DFT results

| crystal | space group | case | theory | calculated bandgap [eV] | observed |
|---|---|---|---|---|---|
| Ba2O6SnZr | P4/mmm, #123 | +2.4% biaxial strain in the (001) plane | HSE06@PBE | 3.4 | unstrained BaZr0.5Sn0.5O3 (alloy, Pm-3m): band gap 4.2 eV (UV-vis diffuse reflectance at room temperature) |
| GaAlO3 | R-3 | +1.2% uniaxial strain along [0001] | HSE06@PBE | 5.4 | GaAlO3 (alloy, R-3c): band gap 6.45 eV (film, XPS energy-loss onset) |
| Ag2Br6Sn | Fm-3m, #225 | - | r²SCAN | 1.1 | - |
| Se3W | P-42_1m, #113 | - | HSE | 0.7 | - |
| La2O3 | P6/mmm, #191 | started as P-62m | HSE06@PBE | 2.9 | La2O3 (P-3m1): band gap 5.5 eV |
| YLuAl2O6 | I-42m | on the lattice of LaLuAl2O6 | GGA-PBEsol | 3.7 | - |
| AgAlCuPt | Pmmm, #47 | +0.8% uniaxial strain along [010] | LAK | 0.0 | - |
| Ge2SSe | Pmc2_1, #26 | - | LDA (VWN) | 0.8 | Ge2SSe (alloy, Pnma): band gap 1.28 eV (optical absorption) |